[HSE] MnMgRb2F6 (No. 225), ferromagnetic (111) planes stacked antiferromagnetically: net moment = 0.00 μB/atom
[r²SCAN] Co2FeGe (No. 123), (001)-plane biaxial strain: +1.6%, cell clamped out of plane: net moment = 1.47 μB/atom; vs experimental value: unstrained Co2FeGe (Fm-3m): saturation moment per atom = 1.42 μB (polycrystal, saturation magnetisation at 5 K)
[optPBE-vdW] BiCuCo (No. 216): net moment = 0.35 μB/atom
[HISS] Ni8Co4Fe (No. 12), at 8 GPa: net moment = 1.27 μB/atom
[r²SCAN] Mg3MnO4 (Cmmm): net moment = 0.00 μB/atom
[HSE] Ni7Mn (No. 187): net moment = 1.18 μB/atom
[optB88-vdW+SOC] FeCl2F6 (No. 148): net moment = 0.22 μB/atom
[GGA-PBEsol] Co5Al (P-62m): net moment = 1.10 μB/atom
[WC] AlFe3Nb2 (No. 123): net moment = 0.17 μB/atom
[r²SCAN-L] BiMn2Na3O6 (No. 12), at 5 GPa: net moment = 0.00 μB/atom
[PBE+U] NaCo4F13 (I-4): net moment = 0.00 μB/atom
[HSE] Ni4CoCu3O8 (R-3m), on the lattice of Pd4CoCu3O8 (remark: doubtful): net moment = 0.02 μB/atom
[HSE] Fe4LaCaGe4 (No. 123) (remark: doubtful: the cell isn't fully relaxed): net moment = 1.20 μB/atom
[rev-vdW-DF2] SnVTi2Se8 (No. 156): net moment = 0.09 μB/atom
[v2-sregTM] Ni4Pt (No. 87), +0.8% equibiaxial strain in (001): net moment = 0.62 μB/atom
[SCAN] TiMnBr6 (No. 148): net moment = 0.62 μB/atom